Simulation summary

Task: estimate the DFT-LDA result for L10 iron platinum.
Answer: DOS within ~0.2 eV of E_F 0.716 states/eV per atom, average Fermi velocity 4.731 10⁵ m/s, spin polarization near the Fermi level -34.68 % and largest single-site spin moment (m_max) 2.854 Bohr magnetons
In experiments on it, the ordered moment is 2.8 μB (for Fe, by neutron diffraction, on a bulk sample).